DFT results

PET-OMat-S (machine-learned potential) predicts that ZrHfPt (P4/nmm, no. 129) (at the lattice parameters of ZrTiPt) has a softest optical mode frequency at q = 0 (negative if unstable) of 81.22 1/cm. GGA-PBEsol predicts that 1T-SiTe2 has a phonon-induced electrical resistivity parallel to the basal plane at room temperature of 46.34 uOhm cm, a phonon-limited electrical resistivity ρc at room temperature of 308.3 uOhm cm, an EPC constant λ of 0.905 and an electron mean free path at room temperature of 3.365 nm. GGA-PBEsol gives Ga4AlN2As3 (R3m, no. 160) an atomic volume of 18 Å3/atom. GW (G₀W₀@r2SCAN) gives BaMnWO6 (P312, no. 149) (uniaxially strained by -2% along [11-20]) a calculated band gap of 3.7 eV. GGA-PBEsol predicts that PbPO2Br (I4mm, no. 107) has an atomic volume of 17 Å3/atom. GGA-PBEsol gives Fe3CoPt2 (P4/mmm) (remark: without LO-TO splitting) a highest Γ-point phonon frequency of 263 1/cm. r²SCAN gives rutile MgF2 an atomic volume of 11 Å3/atom. Measurements on MgF2 (P42/mnm) find a volume of 10.73 Å³/atom (diffraction). PET-OMat-S (machine-learned potential) gives Mg4STe3 (Pmn2_1, no. 31) a Voigt–Reuss–Hill shear modulus of 13.91 GPa, a modulus of elasticity (Hill average) of 37.26 GPa, an isotropic Poisson ratio (VRH) of 0.340, a speed of sound (longitudinal, polycrystalline) of 4.100 km/s, a shear sound speed (polycrystalline) of 2.020 km/s and an elastic Debye temperature θD of 214.5 K.